{"formula": "ZnSb₂", "sg": "Pa3̄", "xc": "MACE-MPA-0 (machine-learned potential)", "remark": "without LO-TO splitting", "highest-frequency Γ mode without LO–TO splitting [cm^-1]": 153}
{"formula": "rock-salt ScN", "case": "+4.5% isotropic strain within the (001) plane", "xc": "SevenNet-0 (machine-learned potential)", "lowest ω_opt(Γ) (< 0 if imaginary) [cm^-1]": 150.9}
{"formula": "PbTa₂Si", "sg": "Pmn2₁", "xc": "PBE", "atomic volume [Å³ per atom]": 20}
{"formula": "SiO2", "sg": "P6222", "case": "+4.5% uniaxial strain along [1-100]", "measured": "unstrained SiO2 (P6222): volume 13.23 Å³/atom (diffraction)", "xc": "BKS (force field)", "atomic volume [Å³ per atom]": 14}